KO3 in P21 was studied in DFT-r2SCAN, where its volume equals 15.0 Å³/atom. When KO3 (I4/mcm) is measured, the volume is 16.35 Å³/atom (diffraction). Within DFT-PBEsol, SbTe5 in P2/m, monoclinic (+3% biaxial strain in the (001) plane) is found to have a volume of 31.8 Å³/atom.